In experiments on MnGa2Se4 (defective chalcopyrite, I-4), the band gap is 2.67 eV (single crystal, 0 K, temperature-dependent optical absorption). Within hybrid DFT (HSE06), manganese gallium selenide (space group No. 121) is found to have a calculated min. direct gap of 1.97 eV.
C5H9NO6P2S (space group P-1) was studied in hybrid DFT (HSE06), where its calculated min. direct gap equals 4.89 eV and its calculated band gap with SOC equals 4.83 eV.
Rb$_3$CaSn$_2$Cl$_9$ (rubidium calcium tin chloride) (space group No. 164) was studied in hybrid DFT (HSE06), where its calculated min. direct gap equals 3.08 eV, its calculated band gap with SOC equals 2.89 eV and its calculated E$_g$^dir (with SOC) equals 2.89 eV.
Within hybrid DFT (HSE06), Sr$_3$Fe$_2$O$_6$ (strontium iron oxide) (space group No. 167) is found to have a calculated min. direct gap of 2.54 eV.
PdGeS$_3$ (space group No. 12) was studied in hybrid DFT (HSE06), where its calculated min. direct gap equals 2.53 eV and its calculated band gap with SOC equals 2.21 eV.
Within hybrid DFT (HSE06), Pr$_6$MoO$_{12}$ (praseodymium molybdenum oxide) (space group No. 148) (remark: 4f levels left out) is found to have a calculated min. direct gap of 3.56 eV.
Within hybrid DFT (HSE06), RaZrN2 (space group P4/nmm) is found to have a calculated min. direct gap of 2.03 eV, a calculated band gap with SOC of 1.85 eV and a calculated E$_g$^dir (with SOC) of 1.90 eV.
Within hybrid DFT (HSE06), Sr$_4$ScMoO$_8$ (strontium scandium molybdenum oxide) (space group No. 10) is found to have a calculated min. direct gap of 1.13 eV.
Within hybrid DFT (HSE06), Ca$_2$CuP (calcium copper phosphide) (space group No. 11) is found to have a calculated min. direct gap of 0.63 eV, a calculated band gap with SOC of 0.19 eV and a calculated E$_g$^dir (with SOC) of 0.63 eV.
Within hybrid DFT (HSE06), Cs2UCl4F2 (space group P-1) is found to have a calculated min. direct gap of 3.65 eV.
Within hybrid DFT (HSE06), MgNiF$_6$ (magnesium nickel fluoride) (space group No. 166) is found to have a calculated min. direct gap of 4.32 eV and a calculated band gap with SOC of 4.23 eV.
CoGe13Si17P (space group P1) was studied in DFT (r2SCAN), where its calculated min. direct gap equals 0.35 eV.
C$_6$H$_2$O$_2$Br$_4$ (space group No. 14) was studied in hybrid DFT (HSE06), where its calculated min. direct gap equals 3.85 eV and its calculated band gap with SOC equals 3.65 eV.
manganese(II) sulfite (space group No. 148) was studied in hybrid DFT (HSE06), where its calculated min. direct gap equals 5.51 eV.
KPuGeO5 (space group C2/c) was studied in r2SCAN+U, where its calculated min. direct gap equals 1.24 eV and its calculated band gap with SOC equals 1.24 eV.
Within r2SCAN+rVV10, RbKBa$_2$Br$_6$ (rubidium potassium barium bromide) (space group No. 146) is found to have a calculated min. direct gap of 5.05 eV.
Within hybrid DFT (HSE06), Ba$_2$LaCu$_5$S$_6$ (barium lanthanum copper sulfide) (space group No. 12) is found to have a calculated min. direct gap of 2.02 eV and a calculated band gap with SOC of 1.79 eV.
Within hybrid DFT (HSE06), Ag(AsF$_6$)F (space group No. 62) is found to have a calculated min. direct gap of 3.00 eV.
C8H9NO3 (space group P-1) was studied in hybrid DFT (HSE06), where its calculated min. direct gap equals 3.48 eV and its calculated band gap with SOC equals 3.48 eV.
FrGdMnSe$_3$ (francium gadolinium manganese selenide) (space group No. 63) was studied in hybrid DFT (HSE06), where its calculated min. direct gap equals 2.98 eV and its calculated band gap with SOC equals 2.92 eV.
FeZrBr7 (space group Pc) was studied in hybrid DFT (HSE06), where its calculated min. direct gap equals 2.75 eV.
Within hybrid DFT (HSE06), NaLiZn$_2$H$_6$ (sodium lithium zinc hydride) (space group No. 15) is found to have a calculated min. direct gap of 4.63 eV and a calculated band gap with SOC of 4.20 eV.
Within hybrid DFT (HSE06), Cs3Sr2PaS6 (space group C2/m) is found to have a calculated min. direct gap of 3.45 eV, a calculated band gap with SOC of 3.34 eV and a calculated E$_g$^dir (with SOC) of 3.34 eV.
Within hybrid DFT (HSE06), HgInSCl (space group No. 160) is found to have a calculated min. direct gap of 1.92 eV, a calculated band gap with SOC of 1.51 eV and a calculated E$_g$^dir (with SOC) of 1.92 eV.
pyrite-type SnN$_2$ was studied in hybrid DFT (HSE06), where its calculated min. direct gap equals 2.61 eV, its calculated band gap with SOC equals 2.35 eV and its calculated E$_g$^dir (with SOC) equals 2.61 eV.
Within hybrid DFT (HSE06), Cs$_2$CaV$_2$O$_7$ (cesium calcium vanadium oxide) (space group No. 14) is found to have a calculated min. direct gap of 5.09 eV and a calculated band gap with SOC of 5.09 eV.
Within hybrid DFT (HSE06), FeTi5(PO4)6 (space group P1) is found to have a calculated min. direct gap of 1.32 eV.
Rb$_2$BaCaCl$_6$ (rubidium barium calcium chloride) (space group No. 14) was studied in hybrid DFT (HSE06), where its calculated min. direct gap equals 6.80 eV and its calculated band gap with SOC equals 6.77 eV.
Within hybrid DFT (HSE06), TlCuNpS$_3$ (thallium copper neptunium sulfide) (space group No. 63) is found to have a calculated min. direct gap of 1.94 eV.
AcNb$_6$Cl$_{18}$ (actinium niobium chloride) (space group No. 148) was studied in hybrid DFT (HSE06), where its calculated min. direct gap equals 1.43 eV and its calculated band gap with SOC equals 0.67 eV.
Within DFT (r2SCAN), SrTe$_2$F$_{11}$ (space group No. 72) is found to have a calculated min. direct gap of 0.61 eV and a calculated band gap with SOC of 0.61 eV.
Within hybrid DFT (HSE06), TlZnCrF6 (space group P312) is found to have a calculated min. direct gap of 5.36 eV and a calculated band gap with SOC of 5.12 eV.